Relaxed structures from a DFT study of interstitial Ag in Y3Al5O12 (Ia-3d)

They can include metastable forms and reference structures, such as a clean host or a free molecule. Learned potentials proposed many of the starting structures, and made any amorphous part.

A periodic cell (AgAl20O48Y12, charge +3), relaxed in r2SCAN with forces of up to 0.20 eV/Å left:
81
Lattice="6.0052 6.0052 -6.0052 6.0052 6.0052 6.0052 6.0052 -6.0052 -6.0052" pbc="T T T"
Al 11.946 0.054 -11.685
O 11.627 0.654 -10.033
Al 10.473 -0.01 -8.897
Al 15.002 3.036 -8.913
O 13.238 2.423 -8.566
O 9.341 1.242 -8.37
Al 11.969 3.043 -7.498
O 8.278 3.558 -6.893
O 7.798 -0.388 -6.662
O 11.31 1.798 -6.47
O 6.683 -4.342 -6.33
O 12.565 4.23 -6.342
Al 11.858 0.062 -6.054
Al 8.958 -1.541 -6.03
Al 6.068 -0.026 -6.026
Y 8.982 1.472 -5.983
Y 15.026 4.471 -5.975
Al 12.089 6.018 -5.99
O 6.625 1.759 -5.614
Al 9.017 4.484 -5.521
O 10.149 -0.399 -5.438
O 13.839 6.347 -5.404
O 7.789 5.683 -5.114
O 14.421 2.63 -4.788
O 8.387 -2.596 -4.723
O 9.708 3.226 -4.631
Y 6.066 -2.988 -4.465
Al 6.043 2.997 -4.49
Y 12.008 2.99 -4.474
O 12.149 0.762 -4.364
O 11.58 5.439 -4.252
O 6.424 -0.624 -4.226
O 8.627 1.174 -3.554
O 15.391 4.783 -3.557
O 9.38 7.24 -3.488
O 4.785 2.399 -3.367
O 7.243 3.576 -3.338
O 13.295 8.412 -3.334
Y 4.562 0.042 -3.204
Al 7.503 -0.033 -2.953
Y 10.487 0.017 -2.981
Al 14.988 3.001 -3.018
Al 10.52 6.002 -2.96
Y 13.502 5.985 -3.006
Al 9.008 2.916 -2.92
Y 7.501 6.044 -2.819
O 4.764 -2.386 -2.653
O 13.226 3.567 -2.63
O 10.784 2.327 -2.501
O 9.388 4.769 -2.404
O 8.639 -1.211 -2.306
O 6.303 0.567 -1.779
O 11.67 6.593 -1.784
O 5.604 5.313 -1.713
Ag 2.258 -0.527 -1.584
Al 12.076 2.901 -1.467
Y 5.983 2.978 -1.498
Y 11.964 8.914 -1.483
O 8.349 2.593 -1.179
O 3.526 3.218 -1.191
O 9.641 8.637 -1.164
O 10.318 0.297 -0.58
O 4.038 -0.382 -0.516
O 7.802 6.328 -0.474
O 11.499 4.17 -0.364
Y 9.208 4.426 -0.131
Al 9.053 1.432 -0.048
Al 9.037 7.495 0.021
Y 3.094 1.56 0.319
O 5.46 1.814 0.399
O 11.51 10.258 0.365
O 10.29 6.367 0.549
O 6.649 4.395 0.678
O 9.754 2.522 1.115
Al 6.024 3.003 1.583
O 8.829 4.649 2.136
Al 7.368 5.636 2.072
O 4.749 3.553 2.664
Al 9.118 2.89 2.789
O 8.452 7.013 3.143
O 6.522 5.079 3.617

A periodic cell (AgAl20O48Y12, charge +2, atomic moments summing to 0.9 μB), relaxed in r2SCAN with forces of up to 0.45 eV/Å left:
81
Lattice="6.0052 6.0052 -6.0052 6.0052 6.0052 6.0052 6.0052 -6.0052 -6.0052" pbc="T T T"
O 11.677 0.609 -10.182
Al 9.047 -2.946 -8.995
Al 10.525 -0.022 -9
Al 9.026 2.916 -9.016
Al 15.024 3.018 -8.985
O 13.239 2.429 -8.622
O 9.382 1.181 -8.414
Al 11.985 3.02 -7.51
O 8.315 3.292 -7.233
O 7.798 -0.36 -6.613
O 11.43 1.754 -6.451
O 12.583 4.223 -6.361
O 6.61 -4.139 -6.306
Al 9.014 -1.463 -5.993
Al 6.042 -0.003 -5.982
Al 11.984 -0.002 -6.034
Y 9.029 1.503 -6.027
Y 15.03 4.487 -5.996
O 7.745 5.839 -5.706
O 6.605 1.765 -5.611
O 10.237 -0.361 -5.393
O 13.793 6.351 -5.385
Ag 9.085 4.596 -4.929
O 8.434 -2.581 -4.756
O 14.446 2.606 -4.768
Y 6.022 -2.957 -4.484
O 9.92 2.875 -4.542
Al 6.061 3.038 -4.527
Y 12.095 2.97 -4.5
O 12.324 0.665 -4.303
O 6.402 -0.622 -4.196
O 11.572 5.41 -4.248
O 15.404 4.792 -3.631
O 9.371 7.223 -3.593
O 8.634 1.119 -3.498
O 7.359 3.628 -3.455
O 4.852 2.46 -3.363
O 13.231 8.378 -3.39
Y 4.576 0.091 -3.07
Y 10.51 -0.026 -3.006
Al 10.521 6.029 -2.968
Y 13.517 5.992 -3.013
Al 7.511 -0.077 -2.937
Al 9.096 2.806 -2.859
Y 7.489 6.125 -2.857
O 4.771 -2.41 -2.648
O 13.239 3.646 -2.634
O 2.637 1.291 -2.402
O 10.861 2.275 -2.45
O 9.412 4.761 -2.393
O 8.665 -1.253 -2.327
O 6.358 0.58 -1.765
O 5.651 5.353 -1.786
O 11.654 6.607 -1.77
Y 6.044 3.01 -1.499
Al 12.058 3.047 -1.459
Y 11.965 8.895 -1.504
Al 2.351 -0.975 -1.277
O 8.379 2.605 -1.177
O 3.631 3.421 -1.208
O 9.636 8.61 -1.204
O 4.051 -0.371 -0.763
O 10.218 0.36 -0.571
O 7.819 6.364 -0.599
O 11.412 4.262 -0.354
Y 9.065 4.496 -0.073
Al 6.014 -0.005 -0.005
Al 11.938 0.103 0.03
Al 8.999 1.487 0.045
Y 3.062 1.626 0.04
Al 9.032 7.501 0.01
O 11.48 10.255 0.321
O 5.402 1.792 0.353
O 6.658 4.237 0.396
O 10.21 6.351 0.648
O 9.582 2.68 1.22
Al 6.023 3.01 1.499
O 4.813 3.61 2.649
O 8.634 4.866 2.748
Al 7.497 6.228 2.825
O 6.565 5.474 4.177

A periodic cell (AgAl20O48Y12, charge -1), relaxed in r2SCAN with forces of up to 0.27 eV/Å left:
81
Lattice="6.0052 6.0052 -6.0052 6.0052 6.0052 6.0052 6.0052 -6.0052 -6.0052" pbc="T T T"
O 11.245 0.12 -10.537
O 9.393 -1.172 -9.317
Al 9.015 -2.977 -8.945
Al 10.627 0.202 -8.91
O 11.94 1.562 -8.825
O 9.342 1.291 -8.34
Al 11.648 2.829 -7.562
Ag 13.845 3.413 -7.546
O 8.426 3.421 -7.223
O 7.809 -0.37 -6.645
O 12.156 4.189 -6.355
O 6.595 -4.197 -6.329
O 11.264 1.731 -6.247
Al 9.051 -1.479 -6.106
Y 8.998 1.515 -5.973
Al 9.031 4.559 -6.02
O 5.798 4.164 -5.742
O 6.681 1.73 -5.643
Y 15.635 4.624 -5.488
O 10.246 -0.409 -5.414
O 7.841 5.722 -5.381
O 13.912 6.25 -5.432
O 8.395 -2.641 -4.95
O 9.615 3.46 -4.788
O 14.419 2.738 -4.718
Al 6.153 2.966 -4.527
Y 12.052 3.049 -4.512
Y 6.045 -2.889 -4.435
O 6.388 -0.567 -4.256
O 12.442 0.648 -4.265
O 11.678 5.47 -4.2
O 8.653 1.34 -3.652
O 9.413 7.278 -3.671
O 4.843 2.469 -3.444
O 7.276 3.646 -3.359
O 13.295 8.37 -3.42
Al 7.564 0.066 -3.099
Y 4.531 0.016 -3.015
Y 10.588 0.125 -3.045
Al 9.049 3.067 -3.013
Y 7.49 5.984 -3.029
Y 13.541 6.016 -2.984
Al 10.524 6.058 -3.016
O 8.852 -1.072 -2.861
O 4.668 -2.236 -2.691
O 10.82 2.464 -2.647
O 13.237 3.612 -2.569
O 2.665 1.24 -2.431
O 9.395 4.853 -2.395
O 6.445 0.582 -1.826
O 11.648 6.633 -1.784
O 5.672 5.305 -1.746
Y 6.039 3.029 -1.527
Al 12.008 3.023 -1.469
Y 12.086 8.984 -1.537
O 8.441 2.646 -1.232
O 3.686 3.32 -1.212
O 10.249 0.368 -0.806
O 9.978 8.786 -0.835
O 4.179 -0.264 -0.65
O 7.829 6.423 -0.595
O 11.4 4.245 -0.363
Al 0.102 0.006 -0.102
Y 3.01 1.507 -0.06
Al 9.057 1.465 -0.063
Al 6.026 -0.014 -0.022
Y 9.032 4.53 -0.011
Al 6.028 6.001 -0.01
Al 12.01 6.019 -0.019
Al 9.036 7.588 0.054
O 5.505 1.78 0.326
O 6.683 4.227 0.349
O 10.225 6.384 0.632
O 9.637 2.608 1.179
Al 6.128 2.981 1.44
O 8.62 4.808 2.327
Al 3.217 3.123 2.635
O 4.936 3.584 2.561
Al 7.553 6.04 2.938
Al 8.995 3.034 2.956
O 6.452 5.457 4.158

A periodic cell (AgAl20O48Y12, charge +3), relaxed in r2SCAN with forces of up to 0.31 eV/Å left:
81
Lattice="6.0052 6.0052 -6.0052 6.0052 6.0052 6.0052 6.0052 -6.0052 -6.0052" pbc="T T T"
O 11.781 0.577 -10.3
Al 10.56 0.063 -9.266
Al 9.026 2.987 -8.958
O 9.52 1.206 -8.455
O 13.208 2.232 -8.465
Al 12.003 2.974 -7.438
Al 9.864 -0.86 -7.16
O 8.448 3.305 -7.165
O 8.135 -0.186 -6.945
O 6.635 -4.261 -6.396
O 11.421 1.783 -6.277
O 12.645 4.191 -6.336
Y 15.014 4.446 -6.028
Al 9.048 4.476 -5.979
Al 12.026 5.935 -5.986
Al 6.078 5.952 -6.04
Y 9.021 1.584 -5.815
Ag 8.1 -1.636 -5.633
O 6.575 1.721 -5.558
O 10.293 -0.334 -5.504
O 7.838 5.594 -5.394
O 13.832 6.323 -5.399
O 14.424 2.623 -4.738
O 9.645 3.408 -4.708
O 8.222 -3.111 -4.487
Y 5.911 -3.196 -4.419
O 6.664 -0.704 -4.373
Al 5.988 2.982 -4.433
Y 12.023 3.012 -4.442
O 11.652 5.37 -4.194
O 12.425 0.584 -4.13
O 8.7 1.17 -3.557
O 9.416 7.11 -3.502
O 15.4 4.773 -3.394
O 13.242 8.393 -3.352
O 7.251 3.558 -3.328
O 4.783 2.409 -3.237
Y 13.495 6.083 -3.107
Al 7.591 -0.058 -2.96
Y 10.56 -0.067 -2.96
Y 7.569 5.946 -2.963
Y 4.495 -0.036 -2.926
Al 9.058 2.98 -2.94
Al 10.54 5.903 -2.935
Al 9.041 8.861 -2.832
O 4.836 -2.378 -2.614
O 10.805 2.362 -2.591
O 13.236 3.594 -2.59
O 8.664 -1.312 -2.367
O 2.675 1.174 -2.335
O 9.403 4.728 -2.285
O 6.404 0.522 -1.819
O 5.488 5.359 -1.841
O 11.673 6.558 -1.744
Y 6.169 2.846 -1.458
Al 12.018 2.968 -1.475
Y 12.049 8.979 -1.459
O 8.42 2.578 -1.178
O 9.666 8.553 -1.121
O 3.471 3.427 -1.033
O 4.258 -0.419 -0.6
O 10.253 0.303 -0.585
O 7.801 6.313 -0.547
O 11.476 4.211 -0.308
Al 9.044 1.441 0.002
Al 11.836 6.064 0.008
Y 3.052 1.407 0.062
Y 8.993 4.44 0.069
Al 6.106 6.052 0.143
Al 8.988 7.462 0.079
O 5.433 1.728 0.378
O 6.598 4.192 0.366
O 11.405 10.196 0.435
O 10.197 6.33 0.726
O 9.628 2.558 1.243
Al 5.988 2.977 1.521
O 8.663 4.748 2.445
O 4.772 3.539 2.669
Al 8.954 8.938 3.024
Al 7.542 5.959 3.072
O 6.406 5.309 4.245

A periodic cell (AgAl20O48Y12, charge +3, atomic moments summing to 1.8 μB), relaxed in r2SCAN with forces of up to 0.20 eV/Å left:
81
Lattice="6.0052 6.0052 -6.0052 6.0052 6.0052 6.0052 6.0052 -6.0052 -6.0052" pbc="T T T"
O 11.755 0.594 -10.277
Al 10.543 0.083 -9.204
Al 8.998 3.005 -8.981
O 9.485 1.272 -8.516
O 13.26 2.228 -8.398
Al 11.96 3.027 -7.426
O 8.446 3.333 -7.175
Al 9.879 -1.034 -7.05
O 8.239 -0.259 -6.959
O 6.635 -4.252 -6.391
O 11.415 1.784 -6.312
O 12.639 4.2 -6.327
Al 9.044 4.486 -5.972
Y 15.044 4.463 -5.982
Al 12.024 5.95 -5.953
Al 6.069 5.961 -6.04
Y 9.041 1.551 -5.882
O 6.614 1.72 -5.608
Ag 8.087 -1.524 -5.382
O 10.309 -0.384 -5.442
O 7.833 5.61 -5.384
O 13.836 6.323 -5.379
O 14.422 2.621 -4.745
O 9.637 3.388 -4.723
Y 5.809 -3.165 -4.512
Al 6.019 2.968 -4.472
Y 12.048 3 -4.439
O 8.093 -3.164 -4.317
O 6.453 -0.593 -4.241
O 12.429 0.581 -4.165
O 11.666 5.346 -4.175
O 8.678 1.162 -3.573
O 15.435 4.766 -3.456
O 9.441 7.097 -3.47
O 13.234 8.406 -3.355
O 4.818 2.334 -3.341
O 7.245 3.572 -3.337
Y 13.526 6.055 -3.074
Y 10.545 -0.05 -2.973
Al 3.006 2.913 -2.982
Al 9.059 2.96 -2.954
Y 7.571 5.894 -3.027
Y 4.505 -0.036 -2.942
Al 7.555 -0.038 -2.924
Al 10.565 5.889 -2.916
Al 9.132 8.858 -2.808
O 4.833 -2.386 -2.631
O 10.824 2.366 -2.594
O 13.277 3.583 -2.597
O 8.652 -1.307 -2.367
O 2.67 1.162 -2.347
O 9.404 4.712 -2.297
O 6.396 0.538 -1.752
O 5.453 5.395 -1.79
O 11.696 6.546 -1.727
Y 6.111 2.808 -1.485
Al 12.057 2.982 -1.488
Y 12.071 8.99 -1.47
O 8.405 2.565 -1.206
O 3.68 3.267 -1.164
O 9.694 8.572 -1.107
O 4.246 -0.396 -0.577
O 10.254 0.319 -0.585
O 7.771 6.365 -0.619
O 11.497 4.22 -0.319
Al 9.022 1.442 -0.014
Y 8.945 4.449 0.028
Al 11.808 6.073 0.037
Y 3.048 1.456 0.069
Al 6.092 6.048 0.103
Al 8.976 7.474 0.065
O 6.61 4.193 0.337
O 5.433 1.726 0.416
O 11.441 10.199 0.412
O 10.148 6.318 0.679
O 9.593 2.6 1.195
Al 6.005 2.987 1.51
O 8.656 4.751 2.425
O 4.778 3.55 2.652
Al 7.54 5.966 3.052
O 6.4 5.331 4.232

A periodic cell (AgAl40O96Y24, charge +3), relaxed in r2SCAN:
161
Lattice="0 0 -12.0104 0 12.0104 0 12.0104 0 0" pbc="T T T"
Al 5.998 0.016 -12.001
Al 9.014 1.516 -11.962
O 5.379 1.796 -11.605
O 6.615 4.222 -11.626
O 0.616 7.817 -11.645
O 11.407 10.285 -11.567
O 7.787 0.393 -11.37
O 4.215 5.631 -11.393
O 10.224 6.388 -11.443
O 1.763 11.651 -11.395
O 2.4 3.372 -10.788
O 8.386 8.607 -10.796
O 3.628 9.413 -10.801
O 9.629 2.662 -10.725
Y 0.03 3.14 -10.666
Al 6.004 3.016 -10.499
Al 0.013 9.017 -10.516
Y 5.995 9.011 -10.511
O 0.408 5.459 -10.342
O 6.335 6.623 -10.209
O 5.636 11.427 -10.202
O 11.632 0.672 -10.078
O 2.72 7.278 -9.682
O 9.278 10.726 -9.67
O 3.313 1.204 -9.559
O 8.604 4.858 -9.643
O 7.236 2.411 -9.355
O 4.778 3.624 -9.36
O 10.82 8.416 -9.361
O 1.246 9.583 -9.382
Al 1.524 6.174 -9.219
Al 8.919 3.159 -9.062
Y 10.44 6.129 -9.13
Al 10.507 11.713 -9.054
Al 4.506 0.015 -8.989
Al 3.065 2.981 -9.024
Y 4.519 6.008 -9.004
Al 7.467 6.039 -8.998
Al 3.058 9.012 -9.013
Al 8.945 8.985 -9.002
Y 1.557 11.837 -9.038
Y 7.462 12 -9.012
O 10.961 3.941 -8.735
O 1.169 2.648 -8.561
O 4.795 8.389 -8.625
O 7.195 9.623 -8.634
O 2.385 4.785 -8.452
O 8.607 7.235 -8.397
O 3.409 10.774 -8.392
O 9.545 1.093 -8.31
Ag 11.42 1.8 -8.156
Al 0.582 4.269 -7.926
O 0.375 6.303 -7.869
O 5.632 0.64 -7.791
O 6.369 5.377 -7.793
O 11.654 11.237 -7.808
Y 5.995 3.01 -7.469
Y 0.012 8.992 -7.48
Al 5.998 9.008 -7.492
O 8.514 3.345 -7.261
O 3.575 2.688 -7.224
O 2.376 8.601 -7.25
O 9.591 9.375 -7.237
O 1.749 0.358 -6.66
O 10.25 5.661 -6.569
O 4.203 6.345 -6.638
O 7.781 11.649 -6.627
O 6.601 7.782 -6.376
O 5.398 10.23 -6.369
O 11.333 1.633 -6.194
O 0.671 4.281 -6.223
Al 5.987 0.002 -5.998
Al 2.964 1.503 -6.035
Al 9.049 4.502 -6.011
Al 6.013 6.003 -6.001
Al 3.011 7.504 -6.013
Y 8.988 7.496 -5.994
Y 3.025 10.501 -5.989
Al 8.974 10.489 -6.009
Y 8.943 1.478 -5.883
Y 3.064 4.513 -5.855
Al 11.99 6.026 -5.868
Al 0.011 11.899 -5.918
O 11.437 7.79 -5.653
O 6.61 1.8 -5.628
O 5.404 4.214 -5.614
O 0.632 10.183 -5.618
O 4.196 0.381 -5.433
O 7.794 5.61 -5.424
O 1.795 6.406 -5.367
O 10.204 11.574 -5.364
O 2.401 2.603 -4.775
O 9.605 3.372 -4.777
O 3.616 8.64 -4.805
O 8.377 9.365 -4.791
Y 0.011 2.997 -4.532
Al 6.007 3.001 -4.475
Al 0.006 8.988 -4.479
Y 6.006 9.007 -4.493
O 0.374 0.559 -4.201
O 11.632 5.409 -4.16
O 5.63 6.601 -4.224
O 6.368 11.428 -4.216
O 8.625 1.215 -3.59
O 3.378 4.784 -3.587
O 9.368 7.221 -3.613
O 2.643 10.795 -3.62
O 4.785 2.39 -3.358
O 10.794 9.604 -3.369
O 7.221 3.6 -3.345
O 1.22 8.403 -3.35
Y 4.503 0.006 -3
Al 7.493 0 -2.983
Al 2.998 2.98 -2.989
Al 9.01 3.008 -2.987
Y 1.507 6.016 -2.982
Al 4.511 6.011 -2.992
Y 7.497 6.001 -3.012
Al 10.491 6.02 -2.975
Al 3.01 9.015 -3.01
Al 9.001 9.006 -3.008
Al 1.514 11.993 -2.989
Y 10.494 12.004 -3
O 10.789 2.374 -2.658
O 1.222 3.598 -2.653
O 7.22 8.405 -2.622
O 4.791 9.625 -2.63
O 2.624 1.204 -2.368
O 9.367 4.796 -2.38
O 3.383 7.233 -2.403
O 8.634 10.799 -2.391
O 6.37 0.615 -1.766
O 5.631 5.396 -1.778
O 11.637 6.655 -1.792
O 0.362 11.399 -1.783
Al 12.003 2.991 -1.559
Y 6 3.001 -1.488
Y 0.004 9.028 -1.503
Al 6.004 9.019 -1.498
O 8.426 2.633 -1.184
O 3.603 3.363 -1.208
O 9.62 8.657 -1.214
O 2.398 9.4 -1.222
O 1.804 5.652 -0.634
O 7.78 6.375 -0.609
O 4.213 11.662 -0.591
O 10.232 0.381 -0.545
O 0.579 1.796 -0.375
O 11.403 4.239 -0.448
O 5.399 7.797 -0.369
O 6.604 10.238 -0.358
Al 0.008 0.007 -0.058
Al 0.003 6.052 -0.074
Y 3.052 7.533 -0.059
Y 3.01 1.503 -0.014
Al 3.01 4.514 -0.015
Y 8.982 4.525 -0.046
Al 5.998 6.007 -0.002
Al 8.991 7.515 -0.027
Al 3.002 10.524 -0.007
Y 8.959 10.507 -0.028

A periodic cell (AgAl40O96Y24, charge +3), relaxed in r2SCAN:
161
Lattice="0 0 -12.0104 0 12.0104 0 12.0104 0 0" pbc="T T T"
Y 9.009 4.5 -11.994
Al 0.006 6.019 -11.996
Al 6.005 6.002 -11.991
Y 3.002 7.501 -11.991
Al 9 7.49 -11.967
O 5.43 1.771 -11.664
O 6.616 4.216 -11.637
O 0.576 7.818 -11.603
O 11.368 10.261 -11.601
O 7.808 0.357 -11.446
O 4.223 5.628 -11.386
O 10.226 6.379 -11.362
O 1.802 11.632 -11.431
O 9.625 2.605 -10.802
O 2.405 3.369 -10.796
O 8.416 8.675 -10.784
O 3.605 9.393 -10.792
Al 6.007 3.001 -10.524
Y 0.053 3.052 -10.536
Y 5.978 9.004 -10.502
Al 11.979 9.039 -10.478
O 11.765 0.689 -10.342
O 5.612 11.411 -10.254
O 0.38 5.404 -10.221
O 6.384 6.626 -10.207
O 3.359 1.197 -9.626
O 8.646 4.792 -9.597
O 2.631 7.225 -9.607
O 7.237 2.404 -9.385
O 4.794 3.58 -9.379
O 1.215 9.633 -9.36
O 9.375 10.846 -9.427
Al 10.535 0.164 -9.322
O 10.769 8.474 -9.277
Y 7.448 0.107 -9.16
Y 1.525 0.005 -9.036
Al 3.006 2.996 -9.008
Al 9.036 3.033 -9.01
Al 1.52 5.99 -9.013
Y 4.506 6 -9.016
Al 7.508 6.004 -8.998
Y 10.52 5.989 -9.008
Al 3.012 9.009 -9.027
Al 8.932 8.966 -9.027
Al 4.484 11.991 -9.031
O 10.818 3.634 -8.653
O 1.221 2.384 -8.635
O 4.768 8.409 -8.638
O 7.198 9.617 -8.633
O 9.476 1.252 -8.467
O 2.644 4.777 -8.403
O 8.641 7.227 -8.378
O 3.365 10.794 -8.383
O 11.458 11.432 -7.907
O 5.62 0.592 -7.815
O 6.377 5.375 -7.798
O 0.389 6.603 -7.791
Al 0.016 3.026 -7.514
Y 6.005 3.031 -7.523
Y 0.146 8.871 -7.499
Al 5.977 8.998 -7.51
O 3.613 2.609 -7.219
O 8.419 3.366 -7.203
O 2.407 8.623 -7.217
Al 9.826 11.179 -7.229
O 9.449 9.465 -7.084
O 8.102 11.845 -6.997
O 1.763 0.354 -6.634
O 10.238 5.629 -6.61
O 4.218 6.358 -6.609
O 11.444 1.824 -6.357
O 0.619 4.234 -6.376
O 6.569 7.775 -6.394
O 5.436 10.252 -6.361
Al 5.796 0.091 -6.06
Al 2.958 1.511 -6.013
Y 3.001 4.496 -6.006
Al 9.012 4.524 -6.002
Al 0.007 5.987 -5.986
Al 6.007 5.973 -6.025
Al 3 7.474 -6.006
Y 9.032 7.454 -5.988
Y 2.962 10.483 -5.994
Al 0.071 0.083 -5.929
Y 9.007 1.621 -5.892
O 0.565 10.233 -5.683
Ag 8.047 10.41 -5.68
O 6.579 1.738 -5.643
O 5.411 4.195 -5.649
O 11.384 7.788 -5.644
O 10.266 11.719 -5.577
O 4.157 0.361 -5.367
O 7.796 5.647 -5.404
O 1.779 6.373 -5.393
O 2.375 2.624 -4.79
O 9.622 3.43 -4.757
O 3.577 8.624 -4.794
Y 0.014 3.05 -4.491
Al 5.993 2.99 -4.506
O 8.184 8.94 -4.529
Al 11.963 9.022 -4.509
Y 5.856 8.777 -4.436
O 6.623 11.359 -4.411
O 0.376 0.603 -4.19
O 11.647 5.396 -4.199
O 5.625 6.548 -4.218
O 8.678 1.207 -3.614
O 3.373 4.776 -3.613
O 2.622 10.787 -3.62
O 9.401 7.17 -3.524
O 4.782 2.376 -3.38
O 7.225 3.582 -3.388
O 1.184 8.425 -3.382
O 10.742 9.613 -3.379
Y 4.464 0.012 -2.974
Al 7.554 0.002 -3
Al 2.999 3.007 -3.004
Al 9.022 3.018 -2.97
Y 1.511 6.007 -2.994
Al 4.497 5.97 -2.98
Y 7.517 5.976 -2.973
Al 10.533 5.963 -2.951
Al 2.963 9.005 -2.993
Al 1.507 12.001 -2.987
Y 10.526 11.991 -2.995
Al 9.007 8.91 -2.872
O 10.799 2.397 -2.634
O 1.224 3.621 -2.636
O 4.787 9.645 -2.641
O 7.168 8.292 -2.501
O 2.648 1.198 -2.4
O 9.38 4.769 -2.351
O 3.384 7.226 -2.416
O 8.628 10.753 -2.407
O 6.363 0.559 -1.859
O 5.64 5.388 -1.771
O 11.66 6.615 -1.762
O 0.369 11.376 -1.798
Al 0.005 3.019 -1.512
Y 5.997 3.023 -1.506
Y 0.007 8.99 -1.484
Al 5.958 9.004 -1.462
O 8.382 2.625 -1.226
O 3.612 3.37 -1.219
O 9.631 8.619 -1.163
O 2.391 9.365 -1.219
O 10.226 0.359 -0.631
O 1.797 5.648 -0.592
O 7.795 6.362 -0.563
O 4.218 11.636 -0.638
O 0.643 1.798 -0.424
O 11.411 4.231 -0.372
O 6.603 10.223 -0.364
O 5.358 7.792 -0.333
Al 0.046 0.014 -0.064
Y 8.991 10.5 -0.058
Y 3.004 1.507 -0.007
Al 9.019 1.509 -0.038
Al 3.011 4.505 0
Al 3.008 10.502 -0.016
Al 5.986 11.994 -0.037

A periodic cell (AgAl20O48Y12, charge -1), relaxed in r2SCAN with forces of up to 0.23 eV/Å left:
81
Lattice="6.0052 6.0052 -6.0052 6.0052 6.0052 6.0052 6.0052 -6.0052 -6.0052" pbc="T T T"
O 11.698 0.116 -10.181
Ag 10.496 1.797 -9.413
Al 10.486 -0.388 -8.815
O 13.321 2.393 -8.728
O 9.218 -0.097 -7.553
Al 12.087 3.011 -7.572
O 8.383 3.386 -7.261
O 11.442 1.805 -6.405
O 12.67 4.202 -6.371
O 6.606 -4.122 -6.231
Al 9.138 -1.401 -6.19
O 7.522 -0.762 -6.083
Y 9.003 1.451 -5.964
Al 9.029 4.502 -6.039
Y 15.035 4.515 -6.011
Al 6.015 6.004 -5.978
Al 12.023 5.989 -6.004
O 6.658 1.821 -5.702
O 7.842 5.655 -5.456
O 13.792 6.374 -5.424
O 10.299 -0.354 -5.288
O 8.727 -2.637 -4.818
O 14.366 2.597 -4.793
O 9.646 3.368 -4.838
Y 6.55 -2.399 -4.605
Al 6.02 3.012 -4.539
Y 12.033 3.009 -4.513
O 12.389 0.66 -4.209
O 11.68 5.379 -4.231
O 6.288 -0.229 -4.138
O 15.358 4.648 -3.757
O 8.682 1.251 -3.63
O 9.47 7.213 -3.593
O 4.816 2.404 -3.404
O 7.256 3.594 -3.442
O 13.104 8.383 -3.35
Al 9.03 3.024 -3.051
Y 13.619 6.037 -3.106
Y 10.51 0.013 -3.009
Y 4.493 0.062 -2.96
Al 7.512 0.131 -2.951
Y 7.529 6.027 -3.033
Al 10.573 5.985 -3.007
Al 9.1 8.997 -3.012
O 5.174 -2.061 -2.761
O 10.812 2.415 -2.632
O 13.221 3.617 -2.59
O 8.593 -1.181 -2.456
O 9.398 4.795 -2.447
O 2.613 1.271 -2.347
O 11.723 6.579 -1.794
O 6.397 0.66 -1.713
O 5.797 5.241 -1.712
Y 6.068 2.977 -1.504
Al 11.98 3.031 -1.45
Y 11.984 8.995 -1.494
O 8.39 2.633 -1.324
O 3.702 3.317 -1.273
O 9.608 8.652 -1.225
O 4.252 -0.377 -0.612
O 10.217 0.423 -0.567
O 7.775 6.42 -0.633
O 11.249 4.233 -0.357
Al 8.947 1.544 -0.05
Y 9.001 4.57 -0.111
Y 3.048 1.513 0.007
Al 6.025 6.01 0.021
Al 11.941 6.092 0.012
Al 8.974 7.535 -0.02
O 11.392 10.162 0.276
O 5.397 1.788 0.387
O 6.631 4.222 0.424
O 10.195 6.435 0.56
O 9.193 2.836 1.084
Al 5.939 3.031 1.496
O 8.596 4.917 2.439
O 4.824 3.665 2.702
Al 8.685 3.2 2.902
Al 7.477 6.111 3.04
Al 8.99 8.98 2.987
O 6.364 5.486 4.24
